Crystal & Space group & Case & Method & Remark & Result & observed \\
\hline
Ba2Al2O5 & P4/mmm & at 5 GPa & PBE0 & - & calculated band-gap energy 3.39 eV & - \\
Cu$_3$Co$_2$ & R-3m & - & r²SCAN & - & ΔH$_f$ 0.04 eV/atom & - \\
Sn$_3$Ni$_4$Sb & Pmm2 & - & optPBE-vdW & - & electronic DOS in a window of about ±0.4 eV centered on the Fermi energy 0.487 states/eV per atom & - \\
CoFe & R-3m & - & GGA-PBEsol & - & V/N 10.7 Å^3/atom & CoFe (Pm-3m): volume = 11.66 Å³/atom (diffraction) \\
Co$_4$Ta$_3$Ge$_2$Si$_2$ & Immm & - & r²SCAN & - & V/N 13.2 Å^3/atom & - \\
GeC & P21/m & at 2.5 GPa & PET-OMat-S (machine-learned potential) & - & V/N 12.1 Å^3/atom & - \\
Ga$_2$CdZnCu$_2$S$_6$ & P1 & -2.4% isotropic strain within the (001) plane & GGA-PBEsol & - & V/N 18.8 Å^3/atom & - \\
Pt$_2$S$_3$Te & P-1 & - & rev-vdW-DF2 & - & electronic DOS in a window of about ±0.4 eV centered on the Fermi energy 0.242 states/eV per atom; energy relative to the ordered Pm structure 5.063 meV atom⁻¹ & - \\
Al$_5$In$_3$As$_3$Sb$_5$ & R3m & using the Ga$_3$Al$_5$As$_3$Sb$_5$ cell parameters & GGA-PBEsol & - & stiffness matrix element C44 22.78 GPa; VRH Poisson's ratio 0.347; longitudinal acoustic velocity (polycrystalline average) 4.535 km/s; v$_t$ (polycrystal) 2.197 km/s; Debye temperature derived from elastic moduli 246.2 K & - \\
Bi$_4$Cu$_2$Mg$_2$Ba$_3$ & P-3m1 & - & r²SCAN & - & stiffness matrix element C33 63.78 GPa; stiffness matrix element C44 26.96 GPa; VRH Poisson's ratio 0.228; longitudinal acoustic velocity (polycrystalline average) 3.350 km/s; v$_t$ (polycrystal) 1.990 km/s; Debye temperature derived from elastic moduli 206.1 K & - \\
LuIn3 & Pm-3m & on the lattice of NpIn3 & SevenNet-l3i5 (machine-learned potential) & - & B$_0$ 47 GPa & - \\
GaCu$_2$AuS$_4$ & I-42m & -1% isotropic strain within the (001) plane & AM05 & - & calculated band-gap energy 0.00 eV & - \\
Ni$_4$Ru & Immm & - & vdW-DF2 & doubtful: the average over energy may be far from the value at the Fermi level itself, and can even change the other way & electronic DOS in a window of about ±0.2 eV centered on the Fermi energy 1.865 states/eV per atom & - \\
CuRhCr$_2$ & P4/mmm & - & PET-OMat-S (machine-learned potential) & - & ΔH$_f$ 0.15 eV/atom & - \\
AlTiSe$_3$ & Pnma & - & r²SCAN & - & V/N 20.4 Å^3/atom & - \\
Al$_5$Cu$_6$Ta & Cmmm & - & optB86b-vdW & - & electronic DOS in a window of about ±0.4 eV centered on the Fermi energy 0.395 states/eV per atom & - \\